Calculated properties

Crystal; Space group; Theory; Mean atomic volume [A^3/atom]; observed
NiCs3O3; C2/m; r²SCAN+U; 23.1; -
Ta2Si4O13; P321; DFT-r2SCAN; 16.3; -
Al4GeSiTe2; I-4; r²SCAN+rVV10; 26.4; -
beta-zirconium diiodide; -; DFT-r2SCAN; 34.0; volume 31.73 Å³/atom (diffraction)
Nb4As3Se; P-6m2; DFT-PBEsol; 17.2; -
InPbCaNaSe4; C2/c; DFT-r2SCAN; 26.1; -
Ga3InS4; P6_3/mmc; r²SCAN+rVV10; 22.9; -
NaCl-type indium phosphide; -; DFT-r2SCAN; 20.7; InP (F-43m): volume 25.03 Å³/atom (diffraction)
Ti2Nb2O9; Cmcm; DFT-r2SCAN; 12.9; -
Zn2NdSi2; I4/mmm; DFT-r2SCAN; 18.1; -
AlInLi2; Pmma; DFT-r2SCAN; 17.8; -
Sr2Pr3As4Br; R-3m; r²SCAN+rVV10; 29.5; -
Ga4Sb3P; I-42m; DFT-r2SCAN; 26.4; -
Mg6B2N; P-3m1; DFT-r2SCAN; 15.6; -
Al2Ga2Ru4Si3; Pcca; DFT-r2SCAN; 13.9; -
LuHg2; P6/mmm; DFT-r2SCAN; 22.8; -
BaMgSi; P4/nmm; DFT-r2SCAN; 28.3; volume 27.88 Å³/atom (diffraction)
AlZn; P6_3/mmc; DFT-r2SCAN; 15.2; -
GaLaBa2Te3Se2; Ima2; DFT-r2SCAN; 33.1; -
CuK2O2; Immm; r²SCAN+U; 15.2; -
Be3Si2; P-3; DFT-r2SCAN; 12.8; -
Mg2LaLi; P4/nmm; DFT-r2SCAN; 25.7; -
Ti4SbN4; I4/mmm; DFT-r2SCAN; 12.0; -
Cu3In2GaO6; C2/m; r²SCAN+U; 12.7; -
ZrSnN2; R-3m; DFT-HSE06; 14.1; -
RhPdIn2; Fm-3m; r²SCAN+rVV10; 16.7; -
BaReOs3Si4; P1; DFT-r2SCAN; 18.0; -
Cu3Hf2Nb2O12; Pn-3; r²SCAN+U; 11.6; -
ZrTiRu2Te2; P-4m2; DFT-r2SCAN; 19.9; -
W3MgO8; P-1; DFT-r2SCAN; 11.0; -
GeNb2O6; Cc; r²SCANh; 12.6; -
Pt2MgBaO6; Pnma; DFT-r2SCAN; 12.8; -